Ca<sub>4</sub>CdCuO<sub>6</sub> [No. 12] | WC (remark: doubtful: the run may have ended in a false, metastable or unconverged electronic or spin state) | maximum spin magnetic moment on a single atom: 0.000 μB
LaFI2 [P63/mmc] | r²SCAN+D3(BJ) | formation energy: -2.91 eV per atom
ordered In<sub>0.5</sub>Al<sub>0.5</sub>As<sub>0.25</sub>Sb<sub>0.75</sub> [No. 156] | r²SCAN (remark: without LO-TO splitting) | highest phonon wavenumber at q = 0 (without LO–TO splitting): 347 1/cm
TiWCoCu [No. 47], -1% uniaxial strain along [001] | r²SCAN | lowest Γ-point phonon frequency excluding acoustic modes (imaginary reported as negative): 134.5 1/cm
Hf<sub>2</sub>PtS<sub>4</sub>Se<sub>2</sub> [No. 12] | DD-RSH-CAM+SOC | computed direct gap E<sub>g</sub>,dir: 1.736 eV
Cr4Al [C2/m] | HSE06 | DOS within ~0.4 eV of E<sub>F</sub>: 0.413 states/eV per atom
Mg<sub>2</sub>In [No. 139] | GGA-PBEsol (remark: doubtful) | DOS within ~0.2 eV of E<sub>F</sub>: 0.379 states/eV per atom
ScPtAgIn [No. 216] | MACE-MPA-0 (machine-learned potential) (remark: without LO-TO splitting) | highest phonon wavenumber at q = 0 (without LO–TO splitting): 182 1/cm
BaPdZnIn [R3m] | r²SCAN | DOS within ~0.2 eV of E<sub>F</sub>: 0.487 states/eV per atom | average v<sub>F</sub>: 5.112 10⁵ m/s
BaCu<sub>2</sub>GeS<sub>4</sub> [No. 152], at 1 GPa | LDA | computed energy gap: 0.98 eV [lab value: BaCu2GeS4 (P3121) at ambient pressure: band gap = 2.49 eV (UV-vis diffuse reflectance)]
Ag<sub>2</sub>CdGeS<sub>4</sub> [No. 82] | vdW-DF2 | formation energy: -0.50 eV per atom
AuCoS<sub>2</sub> [No. 194] | PBEsol+DMFT | maximum dynamically screened moment of a d shell in the paramagnetic state: 0.020 μB | largest instantaneous d-shell moment m<sub>inst</sub>: 1.270 μB
CoBiS [No. 31], +1.5% biaxial strain in the (010) plane | SevenNet-l3i5 (machine-learned potential) | lowest Γ-point phonon frequency excluding acoustic modes (imaginary reported as negative): 60.36 1/cm
Sr<sub>2</sub>Ca<sub>2</sub>Zn<sub>2</sub>P<sub>2</sub>BiSb [No. 8] | PET-OMAD-S (machine-learned potential) (remark: without LO-TO splitting) | highest phonon wavenumber at q = 0 (without LO–TO splitting): 278 1/cm
MgZrFe<sub>4</sub> [No. 216] | r²SCAN | spin polarization near E<sub>F</sub>: -65.26 % | maximum spin magnetic moment on a single atom: 2.484 μB
Ba<sub>3</sub>In<sub>2</sub>O<sub>6</sub> [No. 139], +1% biaxial strain in the (110) plane | GGA-PBEsol | strain energy per atom: 2.015 meV/atom | average in-plane normal stress (+ tensile, − compressive): 1.866 GPa